[DFT (LDA)] tetragonal Sc2CoSn (#123): bulk modulus = 99 GPa
[MACE-MPA-0 (machine-learned potential)] elpasolite Cs2KCrF6: volume = 19.9 Å³ per atom [measured: volume = 18.25 Å³/atom (diffraction)]
[DFT-HSE06] monoclinic V2Ta2Mo3 (#12), fixed V2W2Mo3 cell: calculated band gap = 0.00 eV
[DFT-PBEsol] monoclinic ordered Al1.5Ga0.5Se3 (#8), biaxial ε∥ = -1.5%, (001) plane: mean electron effective mass = 0.37 electron masses